Calculated properties

[evGW0@r²SCAN] ordered CoPTe0.625Se0.375 (space group P1): calculated minimum direct energy gap = 1.334 eV
[HSE06+D3(BJ)] VS2H (space group R3m): calculated minimum direct energy gap = 2.774 eV, directional harmonic mean hole mass ⟨1/mh*⟩⁻¹ = 2.174 mₑ
[HSE] Cs2KRbSe6 (space group Cm): calculated minimum direct energy gap = 1.871 eV
[HSE] InI (space group Fm-3m), on the lattice of InAt: calculated minimum direct energy gap = 2.001 eV
[HSE06+D3] Bi2Se2Te (space group R3m), +3% biaxial strain in the (0001) plane, other dimensions held: calculated minimum direct energy gap = 0.823 eV, strain energy = 15.67 meV/atom, avg. in-plane stress (+ = tension) = 2.602 GPa [experiment: unstrained Bi2Se2Te (alloy, R-3m): band gap 0.25 eV (ARPES at 10-80 K)]
[HSE] NaGaCr2O8 (space group C2/m): calculated minimum direct energy gap = 3.761 eV
[HISS] C8H6Se2 (space group P21/c): calculated minimum direct energy gap = 3.479 eV
[HSE] ordered Tl2CSe0.5S2.5 (space group C2): calculated minimum direct energy gap = 2.567 eV
[HSE] Au2BiLuBa2Te6 (space group C2/m): calculated minimum direct energy gap = 1.674 eV
[PBEsol+D3(BJ)] InNa5F8 (space group I-4): calculated minimum direct energy gap = 4.413 eV
[r²SCAN+D3(BJ)] HfTiS3Se (space group Pm), +0.5% biaxial strain in the (100) plane: calculated minimum direct energy gap = 0.541 eV
[HSE06+D3(BJ)] AgS2TaO7 (space group Cmcm), -1.6% biaxial strain in the (100) plane: calculated minimum direct energy gap = 3.544 eV
[HISS] MgGaInO4 (space group R3m): calculated minimum direct energy gap = 5.077 eV
[r²SCAN+rVV10] Tl3AsSeS2 (space group Cm): calculated minimum direct energy gap = 1.151 eV
[HSE06+D3(BJ)] Ga5InTe3Se3 (space group Cm), at 1.5 GPa: calculated minimum direct energy gap = 1.551 eV
[WC] ordered Hf0.5Ti0.5GeO4 (space group I-4), -0.8% biaxial strain in the (001) plane: calculated minimum direct energy gap = 2.713 eV